Simulation summary

When triclinic Li3Fe2V3O8 (space group P-1) is calculated with r2SCANh, the r2SCANh band gap is 1.22 eV and the E_g,dir − E_g (r2SCANh) is 0.00 eV.
We ran r2SCAN+rVV10 on ZnTlAs (space group P63/mmc) and found that its heat of formation is -0.1 eV per atom.
We ran r2SCAN on tetragonal Rb2K4O3 (space group I4/mmm) and found that its heat of formation is -1.1 eV per atom.
We ran PBE0 on Ca6Zr5TiF36 (space group C2/m) and found that its volume per atom is 19 Å³ per atom.
When K2AgF4 (space group I4/mmm) is calculated with r2SCAN, the volume per atom is 17 Å³ per atom. Measurements on K2AgF4 (Cmce) find a volume of 17.95 Å³/atom (200 K, diffraction).
When monoclinic ordered Rb0.6Na0.4YO2 (space group C2/m) is calculated with r2SCAN, the heat of formation is -2.9 eV per atom.
We ran r2SCAN on CsFeHgAs (space group P4/nmm) and found that its volume per atom is 29 Å³ per atom.
We ran r2SCAN+rVV10 on triclinic Pb6Te5I2 (space group P-1) and found that its net magnetic moment μ is 0.0 Bohr magnetons per atom.